{"formula": "MnPdGa", "sg": "P6₃/mmc", "xc": "GGA-PBE", "formation energy from the elements [eV per atom]": -0.3}
{"formula": "Li₂CrO₃", "sg": "Cmcm", "xc": "r²SCAN+U", "net spin moment [μB per atom]": 0.0}
{"formula": "ordered W₀.₅Mo₀.₅N", "sg": "P6₃/mmc", "case": "spin-unpolarized", "xc": "r²SCAN", "K_0 [GPa]": 381}
{"formula": "Lu₄B₂O₉", "sg": "P2₁/c", "xc": "PBE0", "calculated VBM–CBM gap [eV]": 7.1}
{"formula": "ReO₂", "sg": "Pbcn", "xc": "r²SCAN", "largest atomic magnetic moment [μ_B]": 0.33, "saturation magnetization [T]": 0.00, "ferromagnetic stabilization energy relative to the lowest competing magnetic order [meV per magnetic atom]": -25.3}
{"formula": "alpha-MoB₂", "sg": "P6/mmm", "xc": "r²SCAN", "net spin moment [μB per atom]": 0.0}
{"formula": "ordered Ba₀.₂₅Sr₀.₇₅O₂", "sg": "Cmmm", "xc": "HSE", "calculated minimum direct band gap [eV]": 4.38}
{"formula": "NaNiFeF₇", "sg": "C2/c", "xc": "r²SCAN+U", "largest atomic magnetic moment [μ_B]": 4.06, "saturation magnetization [T]": 0.00, "ferromagnetic stabilization energy relative to the lowest competing magnetic order [meV per magnetic atom]": -41}
{"formula": "Ag₂ZnFe₂S₅", "sg": "Cc", "xc": "r²SCAN", "atomic volume [Å^3/atom]": 21}
{"formula": "CaMg₂InN₃", "sg": "P3m1", "xc": "r²SCAN", "calculated VBM–CBM gap [eV]": 0.7}
{"formula": "Ag₃V₂F₁₄", "sg": "R3̄", "xc": "r²SCAN+U", "crystal density [g/cm3]": 3.70, "energy relative to competing phases [meV/atom]": 26, "DOS at E_F [per eV per atom]": 0.29}
{"formula": "NaBiO₂", "sg": "Fdd2", "xc": "r²SCAN+rVV10", "atomic volume [Å^3/atom]": 15, "measured": "NaBiO2 (C2/c): volume 15.60 Å³/atom (diffraction)"}
{"formula": "LiV2B6", "sg": "P6/mmm", "xc": "GGA-PBE", "crystal density [g/cm3]": 4.08, "cohesive energy per atom [eV per atom]": 6.10, "DOS at E_F [per eV per atom]": 0.31}
{"formula": "Al₇CrO₁₀(OH)₄", "sg": "P1", "xc": "r²SCAN+U", "K_0 [GPa]": 205}
{"formula": "Rb₃FeF₆", "sg": "Fm3̄m", "xc": "spin-polarised G₀W₀@r²SCAN (with PBE+U's spin-orbit coupling added)", "CBM spin splitting (G0W0+SOC, r²SCAN starting point) [eV]": 1.22, "fundamental gap from one-shot GW on top of r2SCAN with SOC included [eV]": 6.81, "energy of the lowest unoccupied d level above the conduction band minimum (G0W0 on r2SCAN, with SOC) [eV]": 0.00}
{"formula": "RbEuHf₂O₆", "sg": "P3̄1m", "xc": "the Hubbard-I limit (on PBEsol, with multiplets scaled to measurement)", "energy to transfer an electron from the filled bands into the 4f shell [eV]": 3.1, "rare-earth valence (Hubbard-I)": 3}